formula; symmetry; case; experiment; theory; remark; workfunction [eV]
PtCuO2; No. 53; (110) surface plane, t_film = 6.6 Å; -; DFT-PBE; -; 5.08
Mn2Fe2Co; No. 8; (010) surface plane, t_film = 4.8 Å; -; DFT-PBEsol; doubtful; 4.14
NiPt; No. 166; (11-20) surface plane, t_film = 5.4 Å; -; DFT-PBEsol; -; 5.11
YAl2N3; No. 11; (100) surface plane, t_film = 5.6 Å; -; AM05; -; 2.39
hexagonal close-packed lutecium; -; (0001) surface plane, t_film = 13.4 Å; Lu (P63/mmc): work function = 3.15 eV; DFT-PBEsol; -; 3.41
CoPt; No. 51; (001) surface plane, t_film = 13.7 Å; -; DFT-PBEsol; -; 5.38
Pb2Sn2SeS5; -; 2D form; -; rev-vdW-DF2; doubtful; 6.65
TaSTe; I-4m2; (001) surface, 10.4 Å film; -; DFT-r2SCAN; -; 4.82
strontium pernitride; No. 139; (110) surface plane, t_film = 13.6 Å; -; DFT-PBE; -; 1.63
AuAgSn2; -; (10-10)-cut slab, thickness t ≈ 7 Å; -; DFT (LDA); -; 4.47
Na6SbBi; P-6m2; (11-20) surface, 8.1 Å film; -; DFT-PBE; -; 3.53
LiAg; I41/amd; (001) surface, 6.0 Å film; -; PBE+D4; -; 3.29
gamma-MoC; P-6m2; (11-20) surface, 7.3 Å film; MoC (phase not stated): work function = 3.8 eV; DFT-PBE; -; 4.22
PdNiGe2; -; (100)-cut slab, film thickness ~9 Å, plane indexed on the ordered lattice, Pt replacing the outermost Ni atoms; -; DFT-PBE; -; 4.57
hcp cobalt metal; No. 194; (0001) surface plane, t_film = 10.1 Å; work function = 5.1 eV (hcp, (0001) face, 300 K, photoemission); DFT-PBEsol; -; 4.91
Ni2AsBi; No. 187; (11-20) surface plane, t_film = 7.6 Å; -; PBE+rVV10L; -; 4.56